Task: estimate the r²SCAN result for CsYIn2I4Br2 in P1 (-1% uniaxial strain along [001]) (remark: doubtful: this method may have relaxed the cell to another structure than the given one).
Answer: mean electronic relative permittivity 3.854

Q: What does GGA-PBEsol give for Br4HgK2 in C2/m?
A: The mean electronic relative permittivity is 3.746 and the long-wavelength refractive index (mean over directions) is 1.935.

Q: What does r²SCAN give for Br4CsOTa in C2?
A: The mean electronic relative permittivity is 3.600 and the long-wavelength refractive index (mean over directions) is 1.897.

Q: What does r²SCAN give for Cs3TlIn2O6 in C2/m?
A: The mean electronic relative permittivity is 4.506 and the long-wavelength refractive index (mean over directions) is 2.123.

Task: estimate the r2SCAN+D3(BJ)-ATM result for OSSi in I212121.
Answer: mean electronic relative permittivity 3.427 and long-wavelength refractive index (mean over directions) 1.851

Q: What does GGA-PBEsol give for Cd4MgS2Se3 in R3m (remark: doubtful)?
A: The mean electronic relative permittivity is 6.707, the mean lattice thermal conductivity at 300 K is 5.640 W/(m K), the lattice thermal conductivity across the c axis at 300 K is 6.254 W/(m K), the lattice thermal conductivity along the c axis at 300 K is 4.413 W/(m K), the mean lattice thermal conductivity at 300 K with a single isotope of each element is 5.754 W/(m K) and the long-wavelength refractive index (mean over directions) is 2.590.

Q: What does GGA-PBEsol give for AcHLiSb in P3m1 (remark: doubtful)?
A: The mean electronic relative permittivity is 12.16 and the long-wavelength refractive index (mean over directions) is 3.488.

Q: What does r2SCAN+D4 give for CdInLiSe3 in Cm ((001) in-plane biaxial strain of +1.2%)?
A: The mean electronic relative permittivity is 5.747 and the long-wavelength refractive index (mean over directions) is 2.397.

Q: What does r2SCAN+D4 give for AgLaTe2 in R-3m?
A: The mean electronic relative permittivity is 9.599 and the long-wavelength refractive index (mean over directions) is 3.098.

Task: estimate the r2SCAN+D3(BJ)-ATM result for K3Sc3Se5Te in Cm.
Answer: mean electronic relative permittivity 5.999 and long-wavelength refractive index (mean over directions) 2.449

Task: estimate the r²SCAN result for BeCd2MgSe4 in P-42m.
Answer: mean electronic relative permittivity 5.684, long-wavelength refractive index (mean over directions) 2.384 and birefringence (extraordinary less ordinary index) 0.029

Task: estimate the GGA-PBEsol result for AsCd2P3 in C2 (remark: doubtful).
Answer: mean electronic relative permittivity 12.68, mean lattice thermal conductivity at 300 K 4.198 W/(m K), mean lattice thermal conductivity at 300 K with a single isotope of each element 4.246 W/(m K) and long-wavelength refractive index (mean over directions) 3.561

Q: What does N12 give for F2InO6Se2Tl in Pm?
A: The mean electronic relative permittivity is 3.542 and the long-wavelength refractive index (mean over directions) is 1.882.

Q: What does GGA-PBEsol give for AsAuKRb in P21/m (remark: doubtful)?
A: The mean electronic relative permittivity is 7.306 and the long-wavelength refractive index (mean over directions) is 2.703.

Task: estimate the N12 result for Li2AlCoO4 in P2/m (remark: doubtful).
Answer: mean electronic relative permittivity 4.819 and long-wavelength refractive index (mean over directions) 2.195

Q: What does GGA-PBEsol give for AlCuTe4Zn2 in I-42m (remark: doubtful)?
A: The mean electronic relative permittivity is 9.622 and the long-wavelength refractive index (mean over directions) is 3.102.

Task: estimate the GGA-PBEsol result for GeP4SiZn2 in I-4 (remark: doubtful).
Answer: mean electronic relative permittivity 11.54, mean lattice thermal conductivity at 300 K 31.29 W/(m K), lattice thermal conductivity across the c axis at 300 K 30.90 W/(m K), lattice thermal conductivity along the c axis at 300 K 32.08 W/(m K), mean lattice thermal conductivity at 300 K with a single isotope of each element 32.84 W/(m K) and long-wavelength refractive index (mean over directions) 3.398

Q: What does BLYP give for CdGa2S4 in P-42m?
A: The mean electronic relative permittivity is 5.765, the long-wavelength refractive index (mean over directions) is 2.401 and the birefringence (extraordinary less ordinary index) is -0.041.
Measurements on CdGa2S4 (I-4) find a refractive index of 2.3 (in the basal plane). Measurements on CdGa2S4 (I-4) find an electronic permittivity of 6.2 (along c, 300 K).

Task: estimate the r2SCAN+D3(BJ)-ATM result for GeMg2O4 in P-3m1.
Answer: mean electronic relative permittivity 2.974, long-wavelength refractive index (mean over directions) 1.725 and birefringence (extraordinary less ordinary index) 0.063
As measured, GeMg2O4 (Fd-3m) has a refractive index of 1.769 (powder, at 589 nm, grain immersion in white light).

Q: What does r2SCAN+D3(BJ)-ATM give for LiRhS2 in P-3m1 (remark: doubtful)?
A: The mean electronic relative permittivity is 11.90 and the long-wavelength refractive index (mean over directions) is 3.450.

Task: estimate the BLYP result for AlGaPoSe4 in I-4.
Answer: mean electronic relative permittivity 8.311, long-wavelength refractive index (mean over directions) 2.883 and birefringence (extraordinary less ordinary index) -0.477

Task: estimate the r²SCAN result for Na3O4Ta in C2/m.
Answer: mean electronic relative permittivity 3.323 and long-wavelength refractive index (mean over directions) 1.823

Task: estimate the GGA-PBEsol result for RbScTe2 in R-3m (uniaxially strained by +1% along [1-100]) (remark: doubtful).
Answer: mean electronic relative permittivity 8.339 and long-wavelength refractive index (mean over directions) 2.888

Task: estimate the LDA result for BrCs4IO in I4mm (remark: doubtful).
Answer: mean electronic relative permittivity 3.042 and long-wavelength refractive index (mean over directions) 1.744

Task: estimate the r²SCAN result for GeN2Si in Pmn21.
Answer: mean electronic relative permittivity 5.234 and long-wavelength refractive index (mean over directions) 2.288

Task: estimate the HLE16 result for CdO6SeZr in P312.
Answer: mean electronic relative permittivity 3.843 and long-wavelength refractive index (mean over directions) 1.960

Task: estimate the r²SCAN result for SrAs2Se4 in P1.
Answer: mean electronic relative permittivity 7.320 and long-wavelength refractive index (mean over directions) 2.705

Q: What does GGA-PBEsol give for Br5Ca2ClCs2 in Amm2?
A: The mean electronic relative permittivity is 3.118 and the long-wavelength refractive index (mean over directions) is 1.766.

Q: What does r²SCAN give for KLaRbS3TeY in Pm?
A: The mean electronic relative permittivity is 4.728 and the long-wavelength refractive index (mean over directions) is 2.175.

Task: estimate the AK13 result for Ba4Hf3O12Pb in P4/mmm.
Answer: mean electronic relative permittivity 4.508 and long-wavelength refractive index (mean over directions) 2.123

Task: estimate the GGA-PBEsol result for La4O2TeS3 in Cm (remark: doubtful).
Answer: mean electronic relative permittivity 7.308 and long-wavelength refractive index (mean over directions) 2.703

Q: What does r2SCAN+D3(BJ)-ATM give for PInO3 in Cmc21?
A: The mean electronic relative permittivity is 3.846 and the long-wavelength refractive index (mean over directions) is 1.961.